First-principles data

PBEsol predicts that a nanosheet of CoCl₂ (2L, θ = 180°, Cl aligned over a deeper Cl atom) has a largest spin moment on one atom of 2.442 μB. PBEsol predicts that double perovskite Ba₂MnWO₆ has a largest spin moment on one atom of 4.374 μB. In experiments on it, the ordered moment is 4.5 μB (cubic double perovskite, for Mn, 2 K, neutron powder diffraction). PBE+D3(BJ) predicts that a nanosheet of NiClBr (2L, θ = 180°, Cl atop Ni) has a largest spin moment on one atom of 1.442 μB and a binding energy of the two layers of 0.233 J/m². PBEsol predicts that GdC in No. 225 has a largest spin moment on one atom of 6.783 μB. PBEsol gives Gd₂LaYO₆ in No. 156 ((2,2) superlattice) a largest spin moment on one atom of 6.778 μB. LAK predicts that SrEuTl₄ in No. 187 ((1,1) superlattice) has a largest spin moment on one atom of 6.517 μB. PBEsol predicts that Cu₂CoSn in No. 63 (remark: doubtful) has a largest spin moment on one atom of 0.000 μB. LDA+U predicts that a nanosheet of CoO₂ has a largest spin moment on one atom of 1.078 μB. PBEsol predicts that VWFe₄Al₂ in No. 123 ((1,1) superlattice) has a largest spin moment on one atom of 0.232 μB. PBEsol gives VGeO₄ in No. 65 ((1,1) superlattice) a largest spin moment on one atom of 0.916 μB. TPSS gives Co₂NiIrAl₄ in No. 123 ((1,1) superlattice) (remark: doubtful) a largest spin moment on one atom of 0.650 μB.